When α-quartz germanium dioxide (+0.75% axial strain in the [1-100] direction) is calculated with WC (remark: doubtful), the mh* (harmonic average over directions) is 9.033 mₑ.
When orthorhombic NaH2N (under uniaxial strain of +4.5% in the [001] direction, other dimensions fixed) is calculated with PBE (remark: doubtful), the mh* (harmonic average over directions) is 2.885 mₑ.
When orthorhombic Al3AsSb2 (space group Imm2, #44) (biaxially strained by -3% in the (001) plane) is calculated with PET-MAD-S 1.6 (machine-learned potential), the volume per atom is 26.3 Å3/atom.
When orthorhombic PdCuSn2 (space group Pnnm, #58) (constrained to the AuCuSn2 lattice) is calculated with LDA, the average DOS within approximately ±0.2 eV of the Fermi level is 0.481 states/eV per atom.
When monoclinic W2Mo2S5Se3 (space group Cm, #8) (shear strain of +4.5% between the [001] and [010] directions) is calculated with LDA, the calculated E_gap is 0.76 eV.
When cubic Cs2NaBiBr6 (space group Fm-3m, #225) is calculated with PBEsol, the mh* (harmonic average over directions) is 1.854 mₑ.
We ran PBE on Pt3Se4S2 (space group R3) (+1% biaxial strain in the (0001) plane) (remark: doubtful) and found that its average DOS within approximately ±0.2 eV of the Fermi level is 0.177 states/eV per atom.
We ran LDA on rhombohedral BiSc2AlO6 (space group R3, #146) and found that its mh* (harmonic average over directions) is 2.474 mₑ.
We ran PET-MAD-S 1.6 (machine-learned potential) on trigonal AuInSn2 (space group P-3m1, #164) (remark: without LO-TO splitting) and found that its top zone-centre optical mode is 138 cm^-1.
When orthorhombic GeMoO5 (space group Pmn21, #31) (under uniaxial strain of +3% in the [010] direction, other dimensions fixed) is calculated with PBEsol, the average DOS within approximately ±0.4 eV of the Fermi level is 0.177 states/eV per atom and the σ_uniaxial (tensile > 0) is 10.86 GPa.
When trigonal Tl3As5O9 (space group P31m, #157) is calculated with SevenNet-l3i5 (machine-learned potential) (remark: without LO-TO splitting), the top zone-centre optical mode is 792 cm^-1.
When Ba2FeNbO6 (space group P4/mmm) (spins alternating (110) planes) is calculated with PBE, the calculated E_gap is 0.00 eV.
We ran PBEsol on monoclinic Ag2BaSnS4 (space group C2/m, #12) (remark: doubtful) and found that its average DOS within approximately ±0.2 eV of the Fermi level is 0.325 states/eV per atom.
When orthorhombic In2VPO8 (space group Amm2, #38) (biaxially strained by +1.2% in the (001) plane) is calculated with PET-OMAD-S (machine-learned potential), the volume per atom is 13.1 Å3/atom.
We ran mBJ on rhombohedral Tl6TeO6 (space group R-3, #148) and found that its calculated minimum direct band gap is 2.297 eV.
When orthorhombic RuTeSe (space group Pmn21, #31) is calculated with GW (G0W0@PBE), the calculated minimum direct band gap is 1.267 eV.
We ran PET-OMAD-S (machine-learned potential) on rhombohedral ordered Cd0.125Zn0.875Te (space group R3m, #160) (biaxially strained by -1% in the (0001) plane) and found that its strain-induced change in total energy is 1.756 meV/atom and its ⟨σ∥⟩ (tension positive) is -0.985 GPa.
When tetragonal Nb2CuCo (space group P4/mmm, #123) (-3% axial strain in the [110] direction) is calculated with PBE, the volume per atom is 14.6 Å3/atom.
When LiF (space group Fm-3m) (+1% biaxial strain in the (001) plane, other dimensions held) is calculated with PET-OMAD-S (machine-learned potential), the strain-induced change in total energy is 0.877 meV/atom and the ⟨σ∥⟩ (tension positive) is 1.613 GPa.
We ran PBEsol on monoclinic hafnium oxide (space group P21/c, #14) and found that its bulk modulus is 196 GPa. Experimentally, it has a bulk modulus of 195 GPa (X-ray diffraction under pressure).
When orthorhombic KCuNiF5 (space group Imma, #74) is calculated with PBE+U, the enthalpy of formation is -2.35 eV/atom.
When a freestanding sheet of ordered W0.5Mo0.5O3 (uniaxial ε = +1% along the shortest lattice translation) is calculated with rev-vdW-DF2 (remark: doubtful), the VBM depth below vacuum is 8.17 eV.
When orthorhombic SrPbRu2O6 (space group Pmma, #51) (Pmma atomic arrangement with 67% mixed pairs) is calculated with r2SCAN+rVV10 (remark: doubtful: it includes the strain energy of another functional's geometry), the enthalpy of formation is -1.64 eV/atom.
We ran PBEsol on monoclinic ScY2AlO6 (space group Cm, #8) and found that its calculated E_gap is 3.74 eV.